Calculated properties

Within PBE+D3(BJ), SiS2-type BeI2 is found to have a lowest optical phonon at the zone centre (negative if imaginary) of 44.17 cm⁻¹.
Within PBE, SnO2 (space group R32) is found to have a volume of 27 Å³/atom. As measured, SnO2 (P42/mnm) has a volume of 11.92 Å³/atom (diffraction).
FeAg (space group P4/mmm) was studied in MACE-MPA-0 (machine-learned potential), where its shear modulus (Hill average) equals 49.51 GPa, its Young's modulus (Hill average) equals 131.9 GPa, its elastic constant C11 equals 247.4 GPa, its elastic constant C12 equals 60.56 GPa, its elastic constant C13 equals 103.0 GPa and its elastic constant C33 equals 162.0 GPa.
Within rVV10, SbBN2 (space group C2/m, monoclinic) (ε_biax = +2.4% in the (100) plane) is found to have a longest distance from Sb to its first shell of neighbours of 2.150 Å and a strain normal to the (100) plane of -1.752 %.
NbTaP2 (space group P4/mmm, tetragonal) was studied in PBEsol, where its volume equals 16 Å³/atom.
Ti2ZrWSi8 (space group Amm2, orthorhombic) was studied in PET-MAD-S 1.6 (machine-learned potential), where its volume equals 15 Å³/atom.
Within PBEsol, 6H-SiC (space group P63mc) (started as P63mc (form 2)) is found to have a static dielectric constant of 11. Measurements on it find a static permittivity of 9.7 (6H, 298 K).
Within PBE, ZrSiC2 (space group P3m1) is found to have a mean electron effective mass of 0.57 m_e.
Within PBEsol+D3, 3C-GaP (ε_biax = +2.4% in the (001) plane) is found to have a mean electron effective mass of 0.09 m_e. As measured, unstrained GaP (F-43m) has an electron mass of 0.35 m_e (298 K).
rutile (TiO2) (ε_biax = -1% in the (001) plane) was studied in GW (G₀W₀@PBEsol), where its calculated smallest direct gap equals 3.272 eV. When unstrained TiO2 (rutile, P42/mnm) is measured, the smallest direct gap is 3.2 eV.
BaS (space group F-43m, cubic) was studied in PBEsol, where its calculated smallest direct gap equals 3.333 eV. Experiment gives BaS (phase not stated) a smallest direct gap of 3.94 eV (2 K, at X).
Within PBE, In2Ag (space group I4/mmm, tetragonal) (Fmmm input geometry) is found to have a density of states within about 0.2 eV of the Fermi level of 0.435 states/eV per atom, a mean Fermi velocity of 11.46 10⁵ m/s and an energy relative to the I4/mmm structure of -0.02 meV/atom.
A sheet of SnSSe (+4.8% biaxial strain in its plane) was studied in PBE+D3(BJ), where its energy relative to the unstrained cell equals 42.93 meV/atom and its mean in-plane stress, positive in tension equals 3.210 N/m.
Ge2HfTiO6 (space group P4/mmm, tetragonal) was studied in PBE (remark: doubtful), where its hole mass (harmonic mean over directions) equals 1.637 m_e.
SnS2 (space group Fd-3m) was studied in PET-OMat-S+D3(BJ) (machine-learned potential), where its volume equals 23 Å³/atom.
InScMn2O6 (space group P-3m1) (-3.6% biaxial strain in the (0001) plane) was studied in PBEsol, where its largest spin moment on one atom equals 3.210 μB, its energy relative to the unstrained cell equals 30.23 meV/atom and its mean in-plane stress, positive in tension equals -12.20 GPa.